DFT results

- ZnAl<sub>2</sub>O<sub>4</sub> spinel in Fd-3m, shear strain of +3% between the [001] and [110] directions: HSE calculated min. direct gap 5.814 eV, hole effective mass (harmonic mean over directions) 0.930 m0, strain energy 3.991 meV/atom, shearing stress 4.510 GPa
- La2Zr2O7 in Fd-3m, +1% biaxial strain in the (001) plane: HISS calculated min. direct gap 6.409 eV
- LaLiF<sub>4</sub> in P4/mmm: PBEsol+U+D3(BJ) calculated min. direct gap 6.824 eV
- TlCu2InCl6 in R-3, -2.25% uniaxial strain along [11-20], other dimensions held: HSE calculated min. direct gap 2.939 eV, strain energy 2.010 meV/atom, longitudinal stress in uniaxial tension (+) or compression (−) -0.822 GPa
- Ca<sub>2</sub>BiInS<sub>5</sub> in Cmc2<sub>1</sub>: M08-HX calculated min. direct gap 5.195 eV
- zircon ScVO<sub>4</sub>: HSE calculated min. direct gap 4.244 eV, median ħω of optical transitions 8.590 eV; vs experimental value: optical gap = 3.49 eV (77 K, lowest band of the luminescence excitation spectrum)
- B3 BeTe, -2.4% [110] uniaxial strain: M08-SO calculated min. direct gap 6.271 eV; vs experimental value: unstrained BeTe (F-43m): smallest direct gap = 4.2 eV
- M-type LuTaO<sub>4</sub>, (001) in-plane biaxial strain of -0.5%: r²SCAN calculated min. direct gap 4.640 eV
- CsO2Cl in Cmcm, +3% biaxial strain in the (100) plane, other dimensions held: r2SCAN0 calculated min. direct gap 5.409 eV
- C<sub>4</sub>H<sub>6</sub>N<sub>2</sub>O<sub>4</sub> in P-1, pressure: 1 GPa: LC-ωPBE calculated min. direct gap 10.54 eV
- TiSOCl<sub>6</sub> in P-1, pressure: 2 GPa: r2SCAN+D3(BJ) calculated min. direct gap 2.648 eV
- C<sub>4</sub>H<sub>9</sub>PO<sub>4</sub>Se in Pc, pressure: 4 GPa: GW (G₀W₀@HSE06) calculated min. direct gap 7.063 eV
- C<sub>4</sub>H<sub>8</sub>N<sub>10</sub>O<sub>8</sub> in P-1, (010) in-plane biaxial strain of -0.8%: LDA calculated min. direct gap 2.671 eV
- Sn<sub>3</sub>S<sub>4</sub>Se<sub>2</sub>, freestanding sheet: r²SCAN calculated min. direct gap 1.340 eV
- Mg4S2SeTe in P3m1, +1% biaxial strain in the (0001) plane: AM05 calculated min. direct gap 1.572 eV
- Sc<sub>5</sub>AlGaN<sub>7</sub> in R3m, (0001) in-plane biaxial strain of -1%: HSE calculated min. direct gap 2.067 eV
- HfGeO<sub>4</sub> in C2/m, using the TiGeO<sub>4</sub> cell parameters: GW (G₀W₀@HSE06) calculated min. direct gap 6.904 eV, median ħω of optical transitions 13.43 eV
- Na<sub>3</sub>LaCl<sub>6</sub> in R3: r²SCAN calculated min. direct gap 5.224 eV
- bcc SF6 in Im-3m, at 6 GPa: LC-ωPBE calculated min. direct gap 15.52 eV
- BaSe2Mo2O11 in Cmc21, +1.5% biaxial strain in the (010) plane: r²SCAN calculated min. direct gap 2.792 eV
- MgAuF<sub>5</sub> in P-1: HSE calculated min. direct gap 4.482 eV
- PbCd<sub>2</sub>ZnSe<sub>4</sub> in Cm: r²SCAN calculated min. direct gap 1.446 eV
- Mg<sub>2</sub>Pb<sub>3</sub>Se<sub>4</sub>Te in Imm2: HSE calculated min. direct gap 1.596 eV
- cubic inverse perovskite Ca<sub>3</sub>GeO, (001) in-plane biaxial strain of +3%: mTASK calculated min. direct gap 0.701 eV; vs experimental value: Ca3GeO (Imma): optical gap = 0.8 eV (from a Tauc plot for a direct gap, at room temperature, by diffuse reflectance, on a pressed powder)